Pt [Fm-3m] / GGA-PBEsol / cell volume per atom: 15 Å3/atom [measured: volume = 15.09 Å³/atom (diffraction)]
HgInKNa [P4/nmm] / GGA-PBE / cell volume per atom: 33 Å3/atom
O6OsTc [P4/mmm], +1% uniaxial deformation along [001] / PET-OMAD-S (machine-learned potential) / cell volume per atom: 13 Å3/atom
BaMgOTe [R3m] / GGA-PBE / cell volume per atom: 26 Å3/atom
ZrGeSi4N8 [I-4] / GGA-PBE / cell volume per atom: 11 Å3/atom
FeO [P4_2/mmc] / PET-OMat-S (machine-learned potential) (remark: not the ground state) / cell volume per atom: 13 Å3/atom [measured: FeO (R-3m): volume = 10.04 Å³/atom (12 K, diffraction)]
wurtzite MgTe / DFT-LDA / cell volume per atom: 33 Å3/atom [measured: volume = 33.00 Å³/atom (diffraction)]
In6AlN2As5 [Cm] / r²SCAN / cell volume per atom: 23 Å3/atom